r2SCAN+U run on Gd2 Ni2 O5 (space group Ima2) finished: magnetization = 0.00 T, energy of the lowest non-ferromagnetic order relative to the ferromagnetic state = -31 meV per magnetic atom
PBEsol run on In1 Rh1 Sc4(111) surface (space group F-43m) finished: surface energy σ = 1.30 J/m²
r2SCAN run on Cu1 Sb3 Zr5(21-30) surface (space group P63/mcm) finished: surface energy σ = 1.43 J/m²
r2SCAN run on NiPdGe (space group P-62m), spin-orbit: if heavy finished: logarithmic average phonon frequency ω_log = 12.9 meV, product λ⟨ω²⟩ of EPC constant and mean square phonon frequency in r2SCAN, with any SOC correction = 67 meV²
r2SCAN run on Ge4 Sc1 Zr1 (space group Amm2) finished: crystallographic density Dx = 6.45 g/cm^3, decomposition energy (negative if stable) = -1 meV/atom, E_coh per atom = 4.82 eV/atom, electronic density of states at the Fermi level N(EF) = 0.27 per eV per atom
r2SCAN+rVV10 run on Ca3 Pb1 Se4(001) surface (space group Pmmm) finished: surface energy σ = 0.63 J/m²
r2SCAN+U+rVV10 run on Gd2MoO6 (space group C2/c) finished: calculated Eg^dir = 2.43 eV; vs measured: band gap 3.28 eV (powder, absorption edge from reflection spectrum)
r2SCAN run on Cu1 Ir1 La2(101) surface (space group P21/m) finished: surface energy σ = 0.85 J/m²
Boltzmann equation in r2SCAN run on Y2SiSe (space group I41/amd) finished: wave-like tunneling fraction of the lattice thermal conductivity at room temperature from the Boltzmann transport equation with r2SCAN = 1.33 %, mean relative spectral width of the phonon modes at room temperature from Boltzmann transport theory at the r²SCAN level = 0.47 %
r2SCAN+U run on Li5NiMn2O8 (space group C2/m) finished: MFP above which phonons contribute half of κL at room temperature from the Boltzmann transport equation with r²SCAN+U = 20.7 nm, four-phonon contribution to the total scattering rate of heat-carrying phonons at room temperature (BTE, r2SCAN+U) = 25.0 %
r2SCAN+U run on Co1 O6 Ta2 (space group P42/mnm) finished: crystallographic density Dx = 8.31 g/cm^3, decomposition energy (negative if stable) = -42 meV/atom
HSE06+D3 run on As4 Cd1 Pb2 Zn1 (space group I-4) finished: formation enthalpy = 0.02 eV/atom